Computed values

formula; symmetry; case; functional; remark; result; experiment
WP2; C2/m; +3% uniaxial strain along [100], other dimensions held; PBEsol; without LO-TO splitting; highest-frequency Γ mode without LO–TO splitting 444 cm^-1; unstrained WP2 (C2/m): highest zone-centre phonon 508 cm⁻¹ (single crystal, Raman scattering)
monoclinic Al4SiGe3P4; Cm, no. 8; -; PBEsol; -; compression modulus 81 GPa; -
FeRhAl2; P4/mmm; -; r2SCAN+SOC; -; "near-Fermi-level density of states (DOS, window half-width ≈ 0.2 eV) 0.605 states/eV per atom; largest atomic spin magnetic moment 0.483 μB; highest atom-resolved orbital moment m_L in absolute value 0.025 μB"; -
tetragonal Al2SiS; I-42d, no. 122; -; PBEsol; -; "elastic tensor component C33 103.1 GPa; elastic tensor component C44 42.68 GPa; ν (Hill average) 0.293; longitudinal wave velocity of the polycrystalline aggregate 7.168 km/s; transverse acoustic velocity v_T in polycrystalline form 3.880 km/s; Debye temperature derived from elastic moduli 463.5 K"; -